Computed values

formula	space group	case	theory	volume per atom [Å³/atom]	lab value
Cs2AgCuTe2	P-6m2	-	DFT-PBEsol	34.6	-
Ti6O	P-31m	-	MACE-MPA-0 (machine-learned potential)	15.2	volume 15.43 Å³/atom (diffraction)
Hf4AgHgN2	P-6m2	1 + 1 superlattice	DFT (LDA)	15.4	-
CoIn2	P4/mmm	-	DFT-r2SCAN	19.2	CoIn2 (Fddd): volume 18.46 Å³/atom (diffraction)